First-principles data

hexagonal KAgF2 [P63/mmc] was studied in PBEsol, where its compression modulus equals 51 GPa. Within MACE-MPA-0 (machine-learned potential), monoclinic In4BAs2PSb2 [Cm] (under biaxial strain of -0.8% in the (001) plane) is found to have a wavenumber of the lowest-lying optical phonon at the Brillouin zone centre (negative if imaginary) of 45.72 cm^-1. Within HSE06, orthorhombic LaLuNiCu [Amm2] is found to have a calculated VBM–CBM gap of 0.0 eV. Within r2SCAN, orthorhombic Sc2AlN3 [Pmmm] (remark: doubtful) is found to have an average electron effective mass of 0.27 m_e. Within LDA, trigonal NaScS2O8 [P-3m1] is found to have a wavenumber of the lowest-lying optical phonon at the Brillouin zone centre (negative if imaginary) of 27.83 cm^-1, an average electronic part of the relative permittivity of 2.953, a mean long-wavelength refractive index of 1.718 and a birefringence (n_e − n_o) of -0.043. Experimentally, NaScS2O8 (β) has a refractive index of 1.569 (single crystal, at 589 nm, greatest principal value). Within r2SCAN+SOC, MgAu2ZnAl [P3m1] is found to have an E_f of -0.5 eV/atom. YIn3GaN5 [R3m] (on the lattice of ScIn3GaN5) was studied in PBEsol (remark: without LO-TO splitting), where its highest-frequency Γ mode without LO–TO splitting equals 694 cm^-1. orthorhombic Mo2Rh [Cmme] was studied in PBEsol, where its calculated VBM–CBM gap equals 0.0 eV. tetragonal Sb3S2 [I4/mmm] was studied in vdW-DF2, where its DOS within ~0.2 eV of E_F equals 0.352 states/eV per atom. Within HISS, rhombohedral Ti2WB6 [R-3m] is found to have a wavenumber of the lowest-lying optical phonon at the Brillouin zone centre (negative if imaginary) of 217.1 cm^-1. Within PBEsol+SOC, Nb3VAu4 [I4/mmm] is found to have a calculated VBM–CBM gap of 0.0 eV. rhombohedral Be2Zn3S2Te3 [R3m] was studied in r2SCAN, where its E_f equals -0.6 eV/atom. Within PET-OMAD-S (machine-learned potential), Mo2SnPbO8 [P21] is found to have a polycrystalline shear modulus in the Voigt-Reuss-Hill approximation of 14.86 GPa, a Hill-averaged Young's modulus of 35.06 GPa, a highest Gamma-point phonon wavenumber of the calculated cell of 905.9 cm^-1, a ΔH_mix relative to MoSnO4 (P213) and MoPbO4 (P213) of -0.729 meV per atom, a VRH Poisson's ratio of 0.179 and a longitudinal sound velocity v_l (polycrystalline) of 2.635 km s⁻¹. Within HSE06, Ag2Au [I4/mmm] (+1% biaxial strain in the (001) plane) is found to have a DOS within ~0.2 eV of E_F of 0.205 states/eV per atom, a Fermi-surface average of v_F of 13.87 10⁵ m/s, an energy relative to the unstrained structure of 1.121 meV per atom and an avg. in-plane stress (+ = tension) of 1.101 GPa. Within SCAN, trigonal SiRu2O6 [P-31m] (remark: doubtful: the run may have ended in a false, metastable or unconverged electronic or spin state) is found to have a net magnetic moment μ of 0.0 μB per atom. Within PET-MAD-S 1.6 (machine-learned potential), CsLaS2 [R3m] is found to have a cell volume per atom of 33 Å³ per atom. Within HSE06+D3(BJ), trigonal Ge3S3SeTe2 [P31m] (same cell size and shape as Hf3S3SeTe2) (remark: doubtful) is found to have a calculated VBM–CBM gap of 0.2 eV. rhombohedral CrAlH6 [R-3] was studied in LDA (remark: doubtful: it includes the strain energy of another functional's geometry), where its E_f equals 0.1 eV/atom. monoclinic Ge3S5Se [Cm] (under biaxial strain of +2% in the (001) plane) was studied in rVV10, where its calculated VBM–CBM gap equals 0.2 eV. cubic TiC (uniaxially strained by +1% along [110]) was studied in PBEsol+DMFT, where its largest local d moment surviving at long times in the paramagnet equals 0.000 μ_B, its max. instantaneous d moment equals 1.484 μ_B and its ratio of the quasiparticle effective mass to the band mass equals 1.038. monoclinic Rb2SnCl2I4 [C2/m] was studied in PBEsol, where its wavenumber of the lowest-lying optical phonon at the Brillouin zone centre (negative if imaginary) equals -25.06 cm^-1. Within PBEsol, orthorhombic IrGaS [Pmn21] is found to have a cell volume per atom of 16 Å³ per atom. Within PET-OMAD-S (machine-learned potential), monoclinic Nb8Ni3Ru [C2/m] (-3% (001) biaxial strain, out-of-plane dimension fixed) is found to have an energy relative to the unstrained structure of 34.84 meV per atom and an avg. in-plane stress (+ = tension) of -12.97 GPa. Hg3Se2Te [P3m1] was studied in rVV10 (remark: doubtful: it includes the strain energy of another functional's geometry), where its E_f equals -0.1 eV/atom. Within HISS, cubic SnS2 [Fd-3m] is found to have a calculated E_g^dir of 2.561 eV. Experimentally, SnS2 (CdI2 type (C6), P-3m1) has a smallest direct gap of 2.88 eV (direct transition, optical absorption). Within r2SCAN, tetragonal Ti2Rh [I4/mmm] (under biaxial strain of -2.4% in the (001) plane) is found to have a calculated VBM–CBM gap of 0.0 eV. When unstrained Ti2Rh (phase not stated) is measured, the band gap is 0 eV (a metal, no gap). trigonal Ga2AlAsSb2 [P3m1] was studied in BEEF-vdW, where its DOS within ~0.2 eV of E_F equals 0.045 states/eV per atom. Within AM05, monoclinic Sr2PbO4 [P21/m] is found to have a calculated E_g^dir of 1.506 eV. As measured, Sr2PbO4 (orthorhombic Pbam) has a band gap of 1.75 eV (powder, 300 K, UV-Vis diffuse reflectance). TiTaGe2 [Pmmm] was studied in AM05, where its DOS within ~0.2 eV of E_F equals 0.557 states/eV per atom and its Fermi-surface average of v_F equals 5.033 10⁵ m/s. Within r2SCAN, tetragonal Ti3Pt2Au [P4/mmm] is found to have a cell volume per atom of 16 Å³ per atom. hexagonal TaPdS2 [P-6m2] was studied in OFR2, where its calculated VBM–CBM gap equals 0.0 eV. r-BN (pressurized to 3 GPa) was studied in HSE06, where its calculated E_g^dir equals 6.153 eV. Experimentally, BN (hexagonal (layered), P63/mmc) has a smallest direct gap of 6.42 eV (film, 300 K, photocurrent excitation spectroscopy).